Simulation summary

AgCa2LiCl6 (R3), at 1 GPa | LAK | average electron effective mass 0.51 m₀
NiPdPt2Sc4 (R-3m), at 8 GPa | mBEEF | theoretical E_gap 0.00 eV
La5P4S (Immm) | r²SCAN | bulk modulus 78 GPa
TaBAsO (P4/nmm) | r²SCAN | volume 13.3 Å³/atom
post-perovskite MgGeO3 (Cmcm) | r²SCAN | lowest photon energy hν with α ≥ 10 μm⁻¹ 5.219 eV | reflectance R at λ = 589 nm 9.949 % | real part of the complex refractive index at 589 nm 1.921 | optical extinction coefficient at a wavelength of 589 nm 0.000 | real part of the complex refractive index at 193 nm 2.184 | optical extinction coefficient at a wavelength of 193 nm 0.243 [measured: MgGeO3 (phase not stated): refractive index 1.759 (at 589 nm, greatest principal value)]
SiS2 (I4/mcm) | PBEsol+D3(BJ) (remark: doubtful: it relaxed to a cell whose proportions differ from the given one's by over 8%) | theoretical lowest direct bandgap 2.088 eV
GaAlTa6 (P-4m2) | SevenNet-0 (machine-learned potential) | volume 17.6 Å³/atom
Ti4Mn3Fe (I4/mmm), I4/mmm order with 50% unlike pairs | mBEEF | density of states N(E) averaged over approximately E_F ± 0.4 eV 1.104 states/eV per atom
Ag2GeSSe2 (Cmc21), -1.2% biaxial strain in the (001) plane | PET-OMAD-S (machine-learned potential) | E(ε) − E(0) 1.746 meV per atom | avg. in-plane stress (+ = tension) -1.018 GPa
HgPd2Sc3 (P4/mmm) | r²SCAN | D_calc 7.967 g/cm³ | average nearest-neighbor distance 2.876 angstrom | average Pd-site bond length (8 nearest neighbors) 2.852 angstrom
simple cubic P | vdW-DF3-opt2 | volume 14.7 Å³/atom [measured: P (Cmce): volume 19.03 Å³/atom (293 K, diffraction)]
TaNb2SiGe5 (C2), -2.4% biaxial strain in the (001) plane | HSE03+SOC | theoretical E_gap 0.00 eV
Ni3Co (I4/mmm) | LDA | elastic constant C12 209.0 GPa | elastic constant C13 206.4 GPa | elastic constant C33 363.8 GPa | elastic constant C44 174.6 GPa | highest spin moment of any atom 1.640 Bohr magnetons | magnetocrystalline anisotropy energy (MAE, easy axis positive) 0.029 meV per atom [measured: Ni3Co (Fm-3m): ordered moment 1.9 μB (for Co, neutron diffraction)]
MoNb2TaS8 (Pmm2), at 1 GPa | MS1 | density of states N(E) averaged over approximately E_F ± 0.4 eV 0.537 states/eV per atom
SrCu2GeS4 (I-42m) | HSE06 | formation energy from the elements -0.90 eV atom⁻¹
GeO (P4/nmm) | HSE06+BSE | median energy of optical excitations 4.959 eV
NbHfSe4 (P-3m1) | r2SCAN+rVV10 | formation energy from the elements -1.22 eV atom⁻¹
W2Ta3V2C7 (R3m) | PBEsol | volume 10.2 Å³/atom
TlU2Se6 (Immm), +3.6% biaxial strain in the (001) plane, other dimensions held | PBEsol | average nearest-neighbor distance 2.900 angstrom | shortest bond length from U to its first coordination sphere 2.851 angstrom | longest U bond length in the first coordination shell 2.996 angstrom
WSTe (F-43m) | PBEsol | D_calc 8.716 g/cm³ | average nearest-neighbor distance 2.514 angstrom | lattice parameter along the a axis 10.15 angstrom | average W-site bond length (6 nearest neighbors) 2.589 angstrom
Al3Pt2 (P-3m1), -1.2% uniaxial strain along [0001] | r²SCAN | density of states N(E) averaged over approximately E_F ± 0.2 eV 0.168 states/eV per atom | E(ε) − E(0) 2.009 meV per atom | longitudinal stress in uniaxial tension (+) or compression (−) -3.445 GPa
In3AlSb3P (P3m1) | r2SCAN+D3(BJ) (remark: doubtful: it includes the strain energy of another functional's geometry) | formation energy from the elements -0.20 eV atom⁻¹
Fe5Nb4Sc (P4/mmm) | PBEsol+DMFT | largest screened d-shell local moment in the paramagnetic phase 0.969 Bohr magnetons | largest unscreened (instantaneous) d-shell local moment 1.910 Bohr magnetons | QP mass enhancement 2.081
TiS3 (P21/m), +4.5% shear strain between [010] and [001] | r2SCAN+D3(BJ) (remark: doubtful) | hole effective mass m_h* harmonically averaged over directions 0.692 m₀ [measured: unstrained TiS3 (P21/m): hole mass 0.37 m_e (along a, nano-ARPES)]